Mo3ReS4Te4 in Pm, no. 6 by r²SCAN+D3(BJ) -> a-axis length 5.950 Å, cell length b 3.287 Å, unit-cell edge length c 13.09 Å, D_calc 7.226 g/cc, mean nearest-neighbour (NN) spacing 2.519 Å, interaxial angle β in the conventional cell 93.00 deg
FeCuIr4Se8 in F-43m, no. 216, +1% uniaxial strain along [001] by PET-OMat-S (machine-learned potential) (remark: not the ground state) -> ΔE vs. the undeformed cell 0.495 meV atom⁻¹, uniaxial stress σ (positive in tension) 0.800 GPa
Al2GeSiO7 in Cm, -2.25% biaxial strain in the (001) plane, other dimensions held by DFT-LDA -> calculated minimum direct band gap 3.861 eV
HfZr3Au6In6 in I-42m, no. 121, -0.8% biaxial strain in the (001) plane by r2SCAN meta-GGA -> atomic volume 19.9 A^3/atom
ZrSi2GeO8 in P-1, no. 2 by PBE0 -> calculated minimum direct band gap 5.201 eV
MgScLuGe2 in Cmmm, no. 65 by SevenNet-l3i5 (machine-learned potential) -> atomic volume 20.5 A^3/atom
ZnTe in P63mc, no. 186, started as P63mc (form 2) by HSEsol -> calculated minimum direct band gap 2.148 eV [experimental value: ZnTe (F-43m): band gap 2.2 eV (approximate)]
SnCdS2, sheet, on the lattice of SnCdSe2 by DFT (PBE) (remark: doubtful) -> E_vac − E_VBM 5.63 eV
CdZnSeO in I212121, no. 24 by DFT (PBE) (remark: doubtful: the gap is so narrow that the bands may be crossed or inverted) -> calculated minimum direct band gap 0.222 eV
Ta2NbVO10 in Pm, no. 6 by PET-OMAD-S (machine-learned potential) -> atomic volume 13.3 A^3/atom
wolframite-type FeNbO4 by HSE06 hybrid DFT (remark: not the ground state) -> net magnetization 0.83 Bohr magnetons per atom
IrAl2 in I4/mmm, no. 139 by DFT-LDA -> calculated bandgap 0.00 eV
1T-SnSSe, +3.6% uniaxial strain along [11-20] by GW (G0W0 from PBE) -> calculated bandgap 0.91 eV [experimental value: SnSSe (alloy, P-3m1): band gap 1.59 eV (nanostructure, diffuse reflectance)]
Hf3Ge3N8 in R3, no. 146 by SevenNet-0 (machine-learned potential) -> C44 46.13 GPa, Poisson's ratio (Hill) 0.382, longitudinal wave velocity of the polycrystalline aggregate 5.295 km s⁻¹, vt (polycrystal) 2.310 km s⁻¹, elastic-constant Debye temperature TD 324.8 K
Cd2AsI, isolated sheet by PBE+D3(BJ) (remark: doubtful) -> E_vac − E_VBM 4.21 eV
CdCl2, sheet, +1.6% biaxial strain in its plane by DFT-LDA -> E_vac − E_CBM 4.12 eV
CaHgBi in F-43m, no. 216, on the lattice of CaAuBi by r2SCAN meta-GGA -> near-Fermi-level density of states (DOS, window half-width ≈ 0.2 eV) 0.571 states/eV per atom, average electron speed at the Fermi level 5.629 10⁵ m/s
stishovite (SiO2) by HSE06@PBE -> calculated minimum direct band gap 7.845 eV [experimental value: optical gap 8.75 eV (single crystal, 290 K, optical absorption threshold)]
PdNiBi2 in P-3m1, no. 164 by WC -> near-Fermi-level density of states (DOS, window half-width ≈ 0.2 eV) 0.607 states/eV per atom, average electron speed at the Fermi level 6.432 10⁵ m/s
InGaAlP3 in P3m1 by DFT (PBE) (remark: doubtful: it includes the strain energy of another functional's geometry) -> formation enthalpy -0.39 eV per atom
Ge2SSe3 in C2, no. 5 by DFT (PBE) (remark: doubtful) -> hole effective mass (harmonic mean over directions) 0.533 mₑ
BN in Fmm2 by DFT-LDA (remark: without LO-TO splitting) -> ω_max(Γ) 1419 cm⁻¹ [experimental value: BN (hexagonal, AA' stacking, P63/mmc): highest zone-centre phonon 1367 cm⁻¹ (infrared spectroscopy)]
Lu3Fe13C2 in P6/mmm, no. 191 by DFT (PBE) -> formation enthalpy -0.12 eV per atom
anatase TiO2, +1% biaxial strain in the (001) plane by HSE06 hybrid DFT -> calculated minimum direct band gap 3.945 eV [experimental value: unstrained TiO2 (anatase, I41/amd): smallest direct gap 3.98 eV (experiment quoted from earlier work)]